With HSE06+D3, we obtain for SiBr4 (I-43m, no. 217) (remark: doubtful: two programs disagree under rev-vdW-DF2) a V/N of 43.5 Å3/atom. Measurements on SiBr4 (P21/c) find a volume of 33.91 Å³/atom (147 K, diffraction).

Calculations on K2HfBr5I (I4mm) with r2SCAN+rVV10 yield a V/N of 33.6 Å3/atom.

Calculations on Hg3SbI3 (Pm, no. 6) with r2SCAN meta-GGA yield a V/N of 39.6 Å3/atom.

Calculations on Mg2VSb3 (Cmcm) with SevenNet-l3i5 (machine-learned potential) yield a V/N of 28.0 Å3/atom.